{"compound": "rock-salt BaSe", "system": "(001) biaxial strain, ε = +2%", "method": "DFT (PBEsol)", "Hill-averaged shear modulus G_H [GPa]": 21.42, "isotropic Young's modulus in the Voigt–Reuss–Hill (VRH) scheme [GPa]": 53.23, "energy difference ΔE with respect to the unstrained lattice [meV atom⁻¹]": 7.945, "mean biaxial stress (tension positive) [GPa]": 1.797, "Poisson's ratio (Voigt–Reuss–Hill average)": 0.242}
{"compound": "In3PAsSb", "space_group": "Imm2", "method": "DFT (PBEsol)", "Hill-averaged shear modulus G_H [GPa]": 24.89, "isotropic Young's modulus in the Voigt–Reuss–Hill (VRH) scheme [GPa]": 64.66, "Poisson's ratio (Voigt–Reuss–Hill average)": 0.299, "theoretical Vickers hardness (H_v, empirical model) [GPa]": 3.758, "polycrystalline P-wave velocity [km s⁻¹]": 4.005, "S-wave velocity of the polycrystalline material [km s⁻¹]": 2.144}
{"compound": "InP", "system": "3 GPa", "method": "DFT (PBEsol)", "Hill-averaged shear modulus G_H [GPa]": 31.94, "isotropic Young's modulus in the Voigt–Reuss–Hill (VRH) scheme [GPa]": 84.64, "elastic tensor component C11 [GPa]": 107.2, "elastic tensor component C12 [GPa]": 67.18, "elastic tensor component C44 [GPa]": 43.70, "experiment": "InP (F-43m) at ambient pressure: shear modulus 34 GPa, C44 45.6 GPa; InP (zinc blende, F-43m) at ambient pressure: C11 102.2 GPa (300 K); InP (zincblende, F-43m) at ambient pressure: Young's modulus 92 GPa (single crystal, 300 K, any direction within (111) plane, derived from measured elastic constants, ultrasound velocity), C12 56.1 GPa (300 K)"}
{"compound": "InAl2NAs2", "space_group": "I-4m2", "method": "DFT (PBE)", "Hill-averaged shear modulus G_H [GPa]": 35.33, "isotropic Young's modulus in the Voigt–Reuss–Hill (VRH) scheme [GPa]": 92.04, "elastic tensor component C11 [GPa]": 135.6, "elastic tensor component C12 [GPa]": 60.73, "elastic tensor component C13 [GPa]": 58.52, "elastic tensor component C33 [GPa]": 89.01}
{"compound": "KF", "space_group": "Fm-3m", "method": "DFT (PBEsol)", "Hill-averaged shear modulus G_H [GPa]": 18.45, "isotropic Young's modulus in the Voigt–Reuss–Hill (VRH) scheme [GPa]": 46.96, "elastic tensor component C11 [GPa]": 73.18, "elastic tensor component C12 [GPa]": 15.06, "elastic tensor component C44 [GPa]": 13.50, "ω_max(Γ) of the simulation cell [cm⁻¹]": 204.4, "experiment": "shear modulus 16.41 GPa (rock salt, 300 K, Hill average of single-crystal constants, ultrasonic pulse), Young's modulus 41 GPa, C11 65.6 GPa (NaCl type, single crystal, 298 K), C12 14.6 GPa (single crystal, 300 K), C44 12.5 GPa (cubic, single crystal, 298 K)"}
{"compound": "trigonal CdZnS2", "space_group": "P3m1", "method": "DFT (PBE)", "Hill-averaged shear modulus G_H [GPa]": 22.87, "isotropic Young's modulus in the Voigt–Reuss–Hill (VRH) scheme [GPa]": 60.84, "elastic tensor component C11 [GPa]": 88.11, "elastic tensor component C12 [GPa]": 44.98, "elastic tensor component C13 [GPa]": 39.32}
{"compound": "rutile GeO2", "space_group": "P42/mnm", "method": "DFT (PBEsol)", "Hill-averaged shear modulus G_H [GPa]": 133.5, "isotropic Young's modulus in the Voigt–Reuss–Hill (VRH) scheme [GPa]": 335.7, "elastic tensor component C11 [GPa]": 296.2, "elastic tensor component C12 [GPa]": 171.8, "elastic tensor component C13 [GPa]": 166.8, "experiment": "shear modulus 150 GPa (tetragonal, isotropic average), Young's modulus 378 GPa (tetragonal, isotropic average), C11 337.2 GPa (single crystal, ultrasonics), C12 188.2 GPa (rutile structure, 298 K), C13 187.4 GPa (single crystal, ultrasonics)"}
{"compound": "rhombohedral K4BeP2", "space_group": "R-3m", "method": "DFT (PBEsol)", "Hill-averaged shear modulus G_H [GPa]": 8.80, "isotropic Young's modulus in the Voigt–Reuss–Hill (VRH) scheme [GPa]": 22.88, "elastic tensor component C11 [GPa]": 34.59, "elastic tensor component C12 [GPa]": 11.95, "elastic tensor component C13 [GPa]": 7.68}
{"compound": "Pd", "space_group": "Fm-3m", "method": "DFT (PBEsol)", "Hill-averaged shear modulus G_H [GPa]": 52.09, "isotropic Young's modulus in the Voigt–Reuss–Hill (VRH) scheme [GPa]": 144.1, "elastic tensor component C11 [GPa]": 244.7, "elastic tensor component C12 [GPa]": 187.4, "elastic tensor component C44 [GPa]": 77.72, "Poisson's ratio (Voigt–Reuss–Hill average)": 0.384, "experiment": "shear modulus 48 GPa (polycrystal, 298 K), Young's modulus 121 GPa (isotropic mean value), C11 227 GPa (fcc, 300 K), C12 176.04 GPa (fcc, single crystal, 300 K, adiabatic), C44 71.7 GPa (single crystal), Poisson's ratio 0.39 (polycrystal, 295 K)"}
{"compound": "LaSnPb2", "space_group": "P4/mmm", "method": "PET-OMAD-S (machine-learned potential)", "Hill-averaged shear modulus G_H [GPa]": 11.29, "isotropic Young's modulus in the Voigt–Reuss–Hill (VRH) scheme [GPa]": 31.40, "ω_max(Γ) of the simulation cell [cm⁻¹]": 116.4, "energy of mixing ΔE_mix (reference states: LaPb3 and LaSn3, both in space group Pm-3m) [meV atom⁻¹]": -0.602, "Poisson's ratio (Voigt–Reuss–Hill average)": 0.391, "polycrystalline P-wave velocity [km s⁻¹]": 2.543}
{"compound": "cubic LiPtGa2", "space_group": "Fm-3m", "method": "PET-OMAD-S (machine-learned potential)", "Hill-averaged shear modulus G_H [GPa]": 21.73, "isotropic Young's modulus in the Voigt–Reuss–Hill (VRH) scheme [GPa]": 61.20, "elastic tensor component C11 [GPa]": 113.0, "elastic tensor component C12 [GPa]": 110.2, "elastic tensor component C44 [GPa]": 65.65, "Poisson's ratio (Voigt–Reuss–Hill average)": 0.408}
{"compound": "trigonal YGaN2", "space_group": "P3m1", "method": "DFT (PBEsol)", "Hill-averaged shear modulus G_H [GPa]": 37.24, "isotropic Young's modulus in the Voigt–Reuss–Hill (VRH) scheme [GPa]": 102.0, "elastic tensor component C11 [GPa]": 188.1, "elastic tensor component C12 [GPa]": 91.75, "elastic tensor component C13 [GPa]": 106.7}
{"compound": "zinc-blende BeSe", "space_group": "F-43m", "system": "at 8 GPa", "method": "PET-OMAD-S (machine-learned potential)", "Hill-averaged shear modulus G_H [GPa]": 56.55, "isotropic Young's modulus in the Voigt–Reuss–Hill (VRH) scheme [GPa]": 144.3, "elastic tensor component C11 [GPa]": 158.1, "elastic tensor component C12 [GPa]": 82.07, "elastic tensor component C44 [GPa]": 73.78, "Poisson's ratio (Voigt–Reuss–Hill average)": 0.276}
{"compound": "CaAl2Si2-type BaCd2As2", "space_group": "P-3m1", "method": "PET-OMAD-S (machine-learned potential)", "Hill-averaged shear modulus G_H [GPa]": 25.99, "isotropic Young's modulus in the Voigt–Reuss–Hill (VRH) scheme [GPa]": 65.84, "elastic tensor component C11 [GPa]": 88.88, "elastic tensor component C12 [GPa]": 28.24, "elastic tensor component C13 [GPa]": 28.65, "elastic tensor component C33 [GPa]": 75.33}
{"compound": "tetragonal rutile SnO2", "method": "DFT (PBEsol)", "Hill-averaged shear modulus G_H [GPa]": 88.20, "isotropic Young's modulus in the Voigt–Reuss–Hill (VRH) scheme [GPa]": 229.5, "elastic tensor component C11 [GPa]": 230.4, "elastic tensor component C12 [GPa]": 163.1, "elastic tensor component C13 [GPa]": 144.2, "experiment": "shear modulus 101.8 GPa (cassiterite (rutile structure), 298 K, isotropic average), Young's modulus 230 GPa (typical, dense ceramic), C11 261.7 GPa (cassiterite (rutile structure), 298 K), C12 177.2 GPa (single crystal), C13 155.5 GPa (single crystal)"}
{"compound": "tetragonal TiSiC2", "space_group": "P-4m2", "system": "(110) biaxial strain, ε = -0.8%", "method": "DFT (PBEsol)", "Hill-averaged shear modulus G_H [GPa]": 57.72, "isotropic Young's modulus in the Voigt–Reuss–Hill (VRH) scheme [GPa]": 157.5, "energy difference ΔE with respect to the unstrained lattice [meV atom⁻¹]": 0.874, "mean biaxial stress (tension positive) [GPa]": -1.459, "Poisson's ratio (Voigt–Reuss–Hill average)": 0.364}
{"compound": "InAl2P2As", "space_group": "P3m1", "method": "PET-OMat-S (machine-learned potential)", "Hill-averaged shear modulus G_H [GPa]": 37.63, "isotropic Young's modulus in the Voigt–Reuss–Hill (VRH) scheme [GPa]": 95.45, "elastic tensor component C11 [GPa]": 124.6, "elastic tensor component C12 [GPa]": 43.97, "elastic tensor component C13 [GPa]": 35.91, "elastic tensor component C33 [GPa]": 136.7}
{"compound": "monoclinic NbMo", "space_group": "P21/m", "method": "PET-OMAD-S (machine-learned potential)", "Hill-averaged shear modulus G_H [GPa]": 59.66, "isotropic Young's modulus in the Voigt–Reuss–Hill (VRH) scheme [GPa]": 162.9, "Poisson's ratio (Voigt–Reuss–Hill average)": 0.365, "polycrystalline P-wave velocity [km s⁻¹]": 5.407, "S-wave velocity of the polycrystalline material [km s⁻¹]": 2.492, "Debye temperature derived from elastic moduli [K]": 329.5, "experiment": "Nb0.5Mo0.5 (alloy, bcc, Im-3m): Debye temperature 380 K (calorimetric)"}
{"compound": "tetragonal TiAgAl2", "space_group": "P4/mmm", "method": "PET-MAD-S 1.6 (machine-learned potential)", "Hill-averaged shear modulus G_H [GPa]": 41.01, "isotropic Young's modulus in the Voigt–Reuss–Hill (VRH) scheme [GPa]": 106.8, "elastic tensor component C11 [GPa]": 172.0, "elastic tensor component C12 [GPa]": 40.11, "elastic tensor component C13 [GPa]": 76.51, "elastic tensor component C33 [GPa]": 94.05}
{"compound": "rock-salt MgS", "method": "PET-OMAD-S (machine-learned potential)", "Hill-averaged shear modulus G_H [GPa]": 54.18, "isotropic Young's modulus in the Voigt–Reuss–Hill (VRH) scheme [GPa]": 129.7, "elastic tensor component C11 [GPa]": 144.8, "elastic tensor component C12 [GPa]": 34.62, "elastic tensor component C44 [GPa]": 53.58, "ω_max(Γ) of the simulation cell [cm⁻¹]": 299.8}
{"compound": "hexagonal SrSi2", "space_group": "P6/mmm", "method": "MACE-MPA-0 (machine-learned potential)", "Hill-averaged shear modulus G_H [GPa]": 17.12, "isotropic Young's modulus in the Voigt–Reuss–Hill (VRH) scheme [GPa]": 45.98, "elastic tensor component C11 [GPa]": 72.03, "elastic tensor component C12 [GPa]": 60.56, "elastic tensor component C13 [GPa]": 27.40, "elastic tensor component C33 [GPa]": 71.20}
{"compound": "BeZnSeTe", "space_group": "R3m", "system": "+3% uniaxial strain along [0001]", "method": "DFT (PBEsol)", "Hill-averaged shear modulus G_H [GPa]": 34.14, "isotropic Young's modulus in the Voigt–Reuss–Hill (VRH) scheme [GPa]": 85.67, "elastic tensor component C11 [GPa]": 112.1, "elastic tensor component C12 [GPa]": 36.70, "elastic tensor component C13 [GPa]": 26.89}
{"compound": "rhombohedral Al4C3", "system": "+0.8% [0001] uniaxial strain", "method": "DFT (PBEsol)", "Hill-averaged shear modulus G_H [GPa]": 113.0, "isotropic Young's modulus in the Voigt–Reuss–Hill (VRH) scheme [GPa]": 275.0, "elastic tensor component C11 [GPa]": 329.6, "elastic tensor component C12 [GPa]": 119.2, "elastic tensor component C13 [GPa]": 51.18}
{"compound": "rhombohedral Cu2InAlO4", "space_group": "R-3m", "method": "PET-OMat-S+D3(BJ) (machine-learned potential)", "Hill-averaged shear modulus G_H [GPa]": 43.07, "isotropic Young's modulus in the Voigt–Reuss–Hill (VRH) scheme [GPa]": 117.6, "elastic tensor component C11 [GPa]": 193.4, "elastic tensor component C12 [GPa]": 82.85, "elastic tensor component C13 [GPa]": 102.9, "elastic tensor component C33 [GPa]": 432.0}